cubic ordered CdTe0.75Se0.25 (space group P-43m); DFT-PBEsol; a: 6.393 angstrom; ρ: 5.793 g/cm³; avg. NN distance r_NN: 2.720 angstrom; shortest Cd–X distance (X in the first shell): 2.672 angstrom; longest center-to-vertex distance in the Cd coordination polyhedron: 2.802 angstrom
monoclinic CdNTe3 (space group C2/m); RPBE+D3; density of states within about 0.2 eV of the Fermi energy: 0.489 states/eV per atom
monoclinic ordered RuGe0.5Si0.5 (space group P21), uniaxially strained by -0.8% along [010]; HSE06@PBE (remark: doubtful: the k-points may have missed a band edge, or a crossing of bands); calculated E_g: 0.3 eV; vs experiment: unstrained RuGe0.5Si0.5 (alloy, P213): band gap 0.2 eV (electrical transport)
GaN, shear strain of +4.5% between the [1-100] and [0001] directions; Stillinger-Weber (force field); energy relative to the unstrained structure: 7.028 meV atom⁻¹; τ_shear: 4.337 GPa
tetragonal BaCrO2 (space group P4/mmm), -3% isotropic strain within the (001) plane; DFT-PBE; a: 3.872 angstrom; lattice parameter c: 4.047 angstrom; ρ: 6.058 g/cm³; avg. NN distance r_NN: 2.152 angstrom; shortest Ba–X distance (X in the first shell): 2.800 angstrom; longest center-to-vertex distance in the Ba coordination polyhedron: 2.800 angstrom
cubic GaCoO3 (space group Pm-3m); revPBE; total magnetic moment per atom: 0.3 μ_B/atom
hexagonal ZrSeTe (space group P63mc); rev-vdW-DF2; V/N: 28 A^3/atom
orthorhombic FeCoPdRh (space group Pmmm); DFT-PBEsol; total magnetic moment per atom: 1.4 μ_B/atom
tetragonal Sr2NbSnO6 (space group P4/mmm); DFT-PBEsol; formation energy from the elements: -2.6 eV/atom
Cs2Au2Br5Cl (space group Fmm2), -1.5% biaxial strain in the (001) plane; PET-OMat-S (machine-learned potential); V/N: 36 A^3/atom
cubic Pb2TiBiO6 (space group Fm-3m), P = 4 GPa; revPBE; calculated E_g: 0.0 eV
orthorhombic SnCd2F6 (space group Cmmm); DFT-PBEsol; average electron effective mass: 0.61 mₑ
Pt; rSCAN; mean Fermi velocity ⟨v_F⟩: 4.323 10⁵ m/s; energy relative to hcp: -59.56 meV atom⁻¹
1T-HfS2 (space group P-3m1), -2% uniaxial strain along [1-100]; DFT (LDA); average electron effective mass: 0.46 mₑ
orthorhombic ordered BaZr0.5Ti0.5O3 (space group Pmm2), uniaxially strained by +0.8% along [100]; DFT-PBEsol; longest center-to-vertex distance in the O coordination polyhedron: 2.116 angstrom; mean transverse normal strain: -0.193 %
Co2RuSi (space group Fm-3m), on the lattice of Co2FeSi; TPSS; density of states within about 0.2 eV of the Fermi energy: 0.934 states/eV per atom; mean Fermi velocity ⟨v_F⟩: 3.101 10⁵ m/s; spin polarization near E_F: -44.88 %; maximum local spin moment: 1.411 Bohr magnetons